{"formula": "hexagonal manganese diboride (MnB2)", "sg": "P6/mmm", "case": "B_i^× center, in the boron-rich limit, using a cell of 24 atoms", "xc": "r²SCAN", "remark": "doubtful: it includes the strain energy of another functional's geometry", "E_form [eV]": 5.48}
{"formula": "trigonal HgZnSSe(11-20)", "sg": "P3m1", "case": "10.1 Å thin film", "xc": "GGA-PBEsol", "γ_surf [J m-2]": 0.19}
{"formula": "orthorhombic YNbV5Sn6", "sg": "Cmm2", "xc": "PET-OMAD-S (machine-learned potential)", "volume per atom [Å³ per atom]": 18.5}
{"formula": "InAlPAs", "sg": "P3m1", "case": "(11-20) surface, 4.1 Å film", "xc": "WC", "ionisation energy [eV]": 5.65}
{"formula": "GeSiO4", "sg": "Cmmm", "xc": "PBE0@PBE", "calculated bandgap energy [eV]": 5.81}
{"formula": "rhombohedral ordered PbS0.5Te0.5", "sg": "R-3m", "xc": "LDA", "remark": "doubtful: it includes the strain energy of another functional's geometry", "E_f [eV/atom]": -0.53}
{"formula": "AgP2BiS6", "case": "Si substituting for P (site 1 of 2) in a sheet, 1 in 6", "xc": "GGA-PBE", "unit-cell parameter a [Å]": 6.464, "vertical height h between the lowest and highest atoms [Å]": 3.797, "⟨dNN⟩ (dopant site, 4-fold coordination) [Å]": 2.166, "relative change in area per atom [%]": 0.069}
{"formula": "β-MoSi2", "sg": "P6222", "case": "(0001) surface, 4.4 Å film", "xc": "r²SCAN", "WF [eV]": 4.17, "experiment": "MoSi2 (I4/mmm): work function = 4.5 eV"}
{"formula": "cubic GeTiO4", "sg": "F-43m", "case": "V_Ti^× center, 24-atom supercell", "xc": "GGA-PBEsol", "remark": "doubtful", "maximum spin magnetic moment on a single atom [μB]": 0.724}
{"formula": "fergusonite YNbO4", "sg": "C2/c", "case": "neutral Y vacancy, 24-atom cell", "xc": "HSE06+D3(BJ)-ATM", "calculated largest eigenvalue gap in the neighborhood of the Fermi level [eV]": 2.255, "calculated energy gap between occupied and unoccupied states [eV]": 1.346, "total spin moment per cell [μB]": 3, "maximum spin magnetic moment on a single atom [μB]": 0.644, "experiment": "YNbO4 (C2/c): optical gap = 4.4 eV (at an unstated temperature, from Tauc plots of transmittance, on a single crystal)"}
{"formula": "B32 sodium thallide(001)", "case": "3.7 Å thin film", "xc": "PET-MAD-S 1.6 (machine-learned potential)", "γ_surf [J m-2]": 0.38}
{"formula": "corundum-type rhodium sesquioxide(0001)", "case": "9.2 Å thin film", "xc": "PET-MAD-S 1.6+D3(BJ) (machine-learned potential)", "γ_surf [J m-2]": 1.98}
{"formula": "monoclinic HgZn5Te6(010)", "sg": "Cm", "case": "19.5 Å thin film", "xc": "r²SCAN", "average nearest-neighbor distance [Å]": 2.640, "extent of the slab's atomic coordinates along the surface normal [Å]": 18.35, "minimum nearest-neighbour distance [Å]": 2.586}
{"formula": "L12 AuTi3(111)", "case": "9.3 Å thin film", "xc": "r²SCAN", "WF [eV]": 4.32}
{"formula": "hexagonal HfVN2(11-20)", "sg": "P-6m2", "case": "5.9 Å thin film", "xc": "r²SCAN", "WF [eV]": 3.82}
{"formula": "SnSi2CGe2", "sg": "P3m1", "case": "(11-20) surface, 5.7 Å film", "xc": "r²SCAN", "average nearest-neighbor distance [Å]": 2.175, "extent of the slab's atomic coordinates along the surface normal [Å]": 4.792, "minimum nearest-neighbour distance [Å]": 1.775}
{"formula": "wurtzite carborundum(10-10)", "case": "H-terminated 8.0 Å slab", "xc": "GGA-PBEsol", "ionisation energy [eV]": 4.98}
{"formula": "tetragonal ordered Hf0.5Zr0.5C", "sg": "P4/mmm", "case": "B_C center (next to 2 Hf and 4 Zr), sublattice concentration 1/16", "xc": "r²SCAN", "unit-cell parameter a [Å]": 3.311, "lattice parameter c [Å]": 4.685, "⟨dNN⟩ (dopant site, 6-fold coordination) [Å]": 2.376, "volumetric strain based on volume per atom [%]": 0.639}
{"formula": "zinc-blende indium(III) nitride(110)", "case": "7.1 Å thin film", "xc": "GGA-PBEsol", "γ_surf [J m-2]": 1.45}
{"formula": "orthorhombic Zn5S3SeTe", "sg": "Imm2", "xc": "PBEsol+D3(BJ)", "calculated Eg (direct) [eV]": 1.138}
{"formula": "orthorhombic In2ScSbSe3Te3", "sg": "Imm2", "xc": "GGA-PBEsol", "volume per atom [Å³ per atom]": 27.2}
{"formula": "CoTe2", "case": "(010) film, about 9 Å thick", "xc": "GGA-PBEsol", "unit-cell parameter a [Å]": 3.862, "lattice parameter b [Å]": 5.261, "average nearest-neighbor distance [Å]": 2.471, "vertical height h between the lowest and highest atoms [Å]": 8.074}
{"formula": "rhombohedral Ti2TaNbRu4", "sg": "R-3m", "xc": "LDA", "density of states within about 0.4 eV of the Fermi energy [states/eV per atom]": 1.125}
{"formula": "orthorhombic ordered CdS0.2Se0.8(100)", "sg": "Imm2", "case": "8.7 Å thin film", "xc": "r²SCAN", "γ_surf [J m-2]": 0.37}